ordered In₀.₅Ga₀.₅P₀.₅As₀.₅ (P3m1), +1.6% equibiaxial strain in (10-10) | HSE06 | theoretical band gap 0.6 eV
Ni3InAl2 (P4/mmm) | PBEsol | formation energy -0.5 eV per atom
ordered AlP₀.₅Sb₀.₅ (P3m1), under uniaxial strain of -3% in the [11-20] direction | TM | theoretical band gap 0.2 eV
Na3NbS2Se2 (Fmm2) | PBEsol | mean electron effective mass 1.32 electron masses
Ti2CGe MAX phase (P63/mmc) | HSE06 | theoretical band gap 0.0 eV [experimental value: band gap 0 eV (a metal, no gap)]
La6ZnCd3 (Amm2) | r2SCAN+SOC | formation energy -0.3 eV per atom
L12 Fe₃Ge, -1.6% equibiaxial strain in (001) | HSE06 | volume 13 Å³ per atom [experimental value: unstrained Fe3Ge (P63/mmc): volume 12.21 Å³/atom (diffraction)]
stannite Cu2CdGeSe4 (I-42m), -3.6% biaxial strain in the (001) plane, other dimensions held | PBEsol | lowest optical phonon at the zone centre (negative if imaginary) 27.35 cm⁻¹
BaRhAg₂ (R3m) | PBEsol | lowest optical phonon at the zone centre (negative if imaginary) 44.53 cm⁻¹ | resistivity from phonons at 300 K (in the basal plane) 9.381 μΩ cm | resistivity from phonons at 300 K (along c) 53.83 μΩ cm | electron-phonon coupling constant λ 0.196 | electrons' mean free path at 300 K 12.98 nm
CrRh₂ (P6₃/mmc) | HSE06 | density of states within about 0.2 eV of the Fermi level 0.537 states/eV per atom | shear modulus (Hill average) 158.1 GPa | Young's modulus (Hill average) 399.1 GPa | elastic constant C11 579.5 GPa | elastic constant C12 183.2 GPa | elastic constant C13 120.7 GPa
Tl₂ZrCl₄IBr (Cm) | PBEsol | volume 31 Å³ per atom
magnesium telluride (P3m1) | r2SCAN+D3(BJ)+SOC | theoretical smallest direct gap 2.971 eV [experimental value: MgTe (F-43m): band gap 3.6 eV]